compound & space group & measured & functional & volume [Å³ per atom] \\
\hline
LaMg2AuIn & I4mm & - & DFT (r2SCAN) & 25 \\
potassium thallium bromide (K$_5$TlBr$_6$) & C2/m, #12 & - & r2SCAN+rVV10 & 35 \\
Ba$_3$Zn$_4$ intermetallic & Cmcm, #63 & - & DFT (r2SCAN) & 31 \\
TaNbWMo$_3$ intermetallic & P2$_1$/m, #11 & - & DFT (r2SCAN) & 16 \\
Fe$_2$Ir intermetallic & Cmcm, #63 & - & DFT (r2SCAN) & 13 \\
C$_{15}$H$_{12}$ClN$_3$O$_4$ & Cc, #9 & - & r2SCAN+rVV10 & 10 \\
yttrium scandium sulfide (Y$_4$Sc$_3$S$_8$) & C2/m, #12 & - & DFT (r2SCAN) & 21 \\
barium uranium sulfide (BaU$_2$S$_5$) & P2$_1$/c, #14 & volume 23.27 Å³/atom (100 K, diffraction) & DFT (r2SCAN) & 24 \\
zirconium lead germanide (Zr$_5$Pb$_3$Ge) & P6$_3$/mcm, #193 & - & DFT (r2SCAN) & 22 \\
InSn & P4/mmm & - & DFT (r2SCAN) & 27 \\
Ce1 La1 S1 Se2 & Cmcm, #63 & - & r2SCAN+rVV10 & 28 \\
SrLaAu$_2$ intermetallic & Amm2, #38 & - & DFT (r2SCAN) & 28 \\
SrPtP2 & P2/m & - & DFT (r2SCAN) & 22 \\
lanthanum platinum germanide (LaPt$_2$Ge$_2$) & P2$_1$/c, #14 & - & DFT (r2SCAN) & 20 \\
sodium cerium actinium selenide (Na$_3$CeAc$_2$Se$_6$) & C2/m, #12 & - & r2SCAN+rVV10 & 29 \\
yttrium ruthenium germanide (Y$_3$Ru$_2$Ge$_3$) & Cmcm, #63 & - & DFT (r2SCAN) & 20 \\
monoclinic CeTaO$_4$ & P2$_1$/c, #14 & volume 13.36 Å³/atom (diffraction) & r2SCAN+U & 13 \\
thorium copper silicide (Th$_2$CuSi$_3$) & P$\bar{6}$m2, #187 & - & DFT (r2SCAN) & 20 \\
La$_2$AuZn$_7$ intermetallic & P$\bar{4}$m2, #115 & - & DFT (r2SCAN) & 20 \\
sodium gallium iodide (NaGaI$_2$) & P4/mmm, #123 & - & r2SCAN+rVV10 & 34 \\
NaUICl4 & C2/m & - & r2SCAN+U & 38 \\
Y2NiRh2 & Immm & - & DFT (r2SCAN) & 19 \\
Ni$_3$Cu$_4$Au$_2$ intermetallic & C2/m, #12 & - & DFT (r2SCAN) & 12 \\
CaLa$_3$Zn$_3$ intermetallic & Cmmm, #65 & - & DFT (r2SCAN) & 28 \\
nickel iridium selenide (NiIrSe$_4$) & P2/m, #10 & - & r2SCAN+rVV10 & 19 \\
Ca2 Pa1 S6 Sc1 & P2₁/c & - & DFT (r2SCAN) & 23 \\
Sr2AuIn7 & P-4m2 & - & DFT (r2SCAN) & 28 \\
cesium calcium neptunium selenide (Cs$_3$Ca$_2$NpSe$_6$) & C2/m, #12 & - & r2SCAN+rVV10 & 33 \\
sodium lithium barium nitride (Na$_{14}$LiBa$_{14}$N$_6$) & Fm$\bar{3}$m, #225 & - & DFT (r2SCAN) & 41 \\
HfCoNiAl intermetallic & F$\bar{4}$3m, #216 & - & DFT (r2SCAN) & 14 \\
scandium niobium oxide (Sc$_3$NbO) & Pm$\bar{3}$m, #221 & - & DFT (r2SCAN) & 17 \\
C$_7$H$_8$N$_6$O$_2$S & P$\bar{1}$, #2 & volume 10.57 Å³/atom (296 K, diffraction) & r2SCAN+rVV10 & 10 \\